Within BLYP, AlIn₄PSb₄ (R3m) (remark: doubtful: it includes the strain energy of another functional's geometry) is found to have a ΔHf of -0.2 eV/atom.
VCu₃ intermetallic (Fm-3m) was studied in RPA@PBEsol (remark: doubtful: it includes the strain energy of another functional's geometry), where its ΔHf equals 0.1 eV/atom.
Within LDA, Li2ThGeSe2S2 (P2/m) is found to have a ΔHf of -1.2 eV/atom.
V₂AlC (vanadium aluminum carbide) (R-3m) was studied in GGA-PBEsol, where its ΔHf equals -0.5 eV/atom. When V2AlC (P63/mmc) is measured, the formation enthalpy is -188 kJ/mol (give or take 0.037, at 298 K, from a reaction's equilibrium temperature).
SrRuIrAs₂ (strontium ruthenium iridium arsenide) (I-4m2) was studied in GGA-PBEsol, where its ΔHf equals -0.7 eV/atom.
As₂SSn₂Te₄ (P-3m1) was studied in r2SCAN+rVV10, where its ΔHf equals -0.2 eV/atom.
Within HSE06+D3(BJ), ZrVS4 (P2/m) is found to have a ΔHf of -1.4 eV/atom.
Within WC, Hf₃InN (hafnium indium nitride) (Pmmm) is found to have a ΔHf of -1.0 eV/atom.
Within MACE-MPA-0 (machine-learned potential), SrGa₅ intermetallic (P6/mmm) is found to have a ΔHf of -0.3 eV/atom.
Within PET-OMAD-S (machine-learned potential), BeCu₂GeSe₄ (I-42m) is found to have a ΔHf of -0.4 eV/atom.
LaPtZn (P-6m2) was studied in HSE (remark: doubtful: it includes the strain energy of another functional's geometry), where its ΔHf equals -0.9 eV/atom.
K₆O₂S (P-31m) was studied in HSE, where its ΔHf equals -1.0 eV/atom.
Within HSE, SrAu2Al (R-3m) (remark: doubtful: it includes the strain energy of another functional's geometry) is found to have a ΔHf of -0.6 eV/atom.
InS₄TeTl (I-4) was studied in GGA-PBEsol, where its ΔHf equals -0.2 eV/atom.
Within optB88-vdW, Al3Ga2As5 (R3m) (remark: doubtful: it includes the strain energy of another functional's geometry) is found to have a ΔHf of -0.5 eV/atom.
SrLa2Ag (P4mm) was studied in PBEsol+D3(BJ), where its ΔHf equals 0.0 eV/atom.
stannite-type Cu₂HgSnTe₄ was studied in PBEsol+D3(BJ) (remark: doubtful: it includes the strain energy of another functional's geometry), where its ΔHf equals 0.0 eV/atom.
Within SCAN, Sr3SSe2 (Immm) (remark: doubtful: it includes the strain energy of another functional's geometry) is found to have a ΔHf of -2.4 eV/atom.
Within HSE, AlAs₂In₃N₂ (C2) is found to have a ΔHf of -0.2 eV/atom.
Within PET-OMAD-S (machine-learned potential), SrAg₂Sn₂ intermetallic (I4/mmm) is found to have a ΔHf of -0.4 eV/atom.
ZrPt₂S₆ (zirconium platinum sulfide) (C2/m) was studied in r2SCAN+D3(BJ), where its ΔHf equals -0.9 eV/atom.
Within GGA-PBEsol, FeCu2Sn4 (I4/mmm) is found to have a ΔHf of 0.2 eV/atom.
Within HSE, Sr4Cu2N (I4/mmm) (remark: doubtful: it includes the strain energy of another functional's geometry) is found to have a ΔHf of -0.1 eV/atom.
Ti₂Ge (titanium germanide) (P4/nmm) was studied in r2SCAN-L, where its ΔHf equals -0.6 eV/atom.